Compound & Symmetry & Case & Method & Remark & Result & lab value \\
\hline
monoclinic Sc₃InGa₂N₆ & #12 & C2/m ordered phase, 53% dissimilar pairs & LAK & - & calculated energy band gap 2.3 eV & - \\
MgZnSSe & P3m1 & - & DFT (PBE) & - & directionally averaged hole effective mass (harmonic mean) 0.524 m₀ & - \\
KLaTi2O6 & Amm2 & -1% biaxial strain in the (001) plane & vdW-DF-C09 & - & strain energy per atom 2.887 meV/atom; half-trace of the in-plane stress tensor (compression negative) -4.032 GPa & - \\
SnGe3 & P-4m2 & Pmm2 order & DFT (PBE) & - & volume 27 Å³/atom & - \\
NiAs-type MoN & P63/mmc & - & DFT (PBE) & - & DOS within ~0.2 eV of EF 0.474 states/eV per atom; average electron speed at the Fermi level 6.973 10⁵ m/s & - \\
Mo2Fe2NiSi4 & P3m1 & - & MS2 & - & DOS within ~0.2 eV of EF 0.807 states/eV per atom & - \\
GeBiInTe₄ & - & freestanding sheet & DFT (PBEsol) & - & DOS within ~0.2 eV of EF 0.330 states/eV per atom & - \\
hexagonal LiMn₆In₃Sb₃ & #187 & - & DFT (PBEsol) & - & DOS within ~0.4 eV of EF 0.676 states/eV per atom; spin polarization near the Fermi level -24.20 %; maximum site-projected spin moment 2.307 μB & - \\
high quartz (silicon(IV) oxide) & - & -0.8% isotropic strain within the (101̄0) plane & Tersoff (force field) & - & strain energy per atom 0.864 meV/atom; half-trace of the in-plane stress tensor (compression negative) -1.210 GPa & - \\
tetragonal copper zinc tin sulphide & #121 & - & PET-OMAD-S (machine-learned potential) & - & volume 19 Å³/atom & Cu2ZnSnS4 (I-4): volume 20.02 Å³/atom (293 K, diffraction) \\
monoclinic Sb₄P₃I₃ & #6 & P = 2 GPa & DFT (r2SCAN) & - & calculated energy band gap 0.0 eV & - \\
trigonal Ti₂VSnSe₈ & #164 & -3.6% isotropic strain within the (0001) plane & LDA (VWN) & - & net spin moment 0.0 μB per atom & - \\
orthorhombic La₄Mn₃FeSi₄ & #25 & +3% isotropic strain within the (001) plane & DFT (PBEsol) & - & distance from lanthanum to the furthest atom in its first coordination sphere 3.278 angstrom; strain component in the direction normal to (001) -4.717 % & - \\
tetragonal LuYAl₂O₆ & #123 & at the lattice parameters of LaYAl₂O₆ & DFT (PBEsol) & - & calculated energy band gap 2.8 eV & - \\
Lu3ZrN4 & Pm-3m & - & DFT (r2SCAN) & doubtful & DOS within ~0.2 eV of EF 0.126 states/eV per atom & - \\
orthorhombic PdCu₇ & #25 & - & DFT (PBEsol) & - & density 9.582 g cm⁻³; average nearest-neighbor distance 2.515 angstrom; unit cell dimension a 2.609 angstrom; unit cell dimension b 4.185 angstrom; lattice constant c 8.747 angstrom; average distance from the Cu site to its 12 nearest neighbors 2.562 angstrom & - \\
hexagonal cadmium monosulfide & #186 & +0.5% isotropic strain within the (101̄0) plane & DFT (PBEsol) & - & average electron effective mass 0.11 m₀ & unstrained CdS (phase not stated): electron mass 0.2 m_e (isotropic) \\
tetragonal CdHgSe₂ & #115 & - & PET-MAD-S 1.6 (machine-learned potential) & - & volume 29 Å³/atom & - \\
orthorhombic TaNiSi₂ & #31 & - & PET-OMat-S (machine-learned potential) & - & volume 13 Å³/atom & - \\
tetragonal LiZn₂Al₂ & #129 & - & PET-OMAD-S (machine-learned potential) & - & elastic tensor component C11 47.13 GPa; elastic tensor component C12 69.37 GPa; elastic tensor component C13 38.56 GPa; elastic tensor component C33 129.5 GPa; elastic tensor component C44 24.83 GPa & - \\
MgZnO2 & R-3m & - & GW (G₀W₀@PBE) & - & calculated energy band gap 4.2 eV & MgZnO2 (alloy, P63mc): band gap 4.5 eV (film) \\
orthorhombic Al₃GaSb₂As₂ & #35 & +3.6% equibiaxial strain in (001), other strain components zero & DFT (LDA) & doubtful: the gap is so narrow that the bands may be inverted & directionally averaged hole effective mass (harmonic mean) 0.091 m₀ & - \\
stannous selenide & - & freestanding sheet, under an in-plane biaxial strain of +4.5% & DFT (r2SCAN) & doubtful: it relaxed to a cell whose proportions differ from the given one's by over 8% & strain energy per atom 22.39 meV/atom; average in-plane stress (tensile positive) 1.517 N/m & - \\
orthorhombic InGa₃AlN₅ & #44 & - & DFT (PBE) & - & average electron effective mass 0.14 m₀ & - \\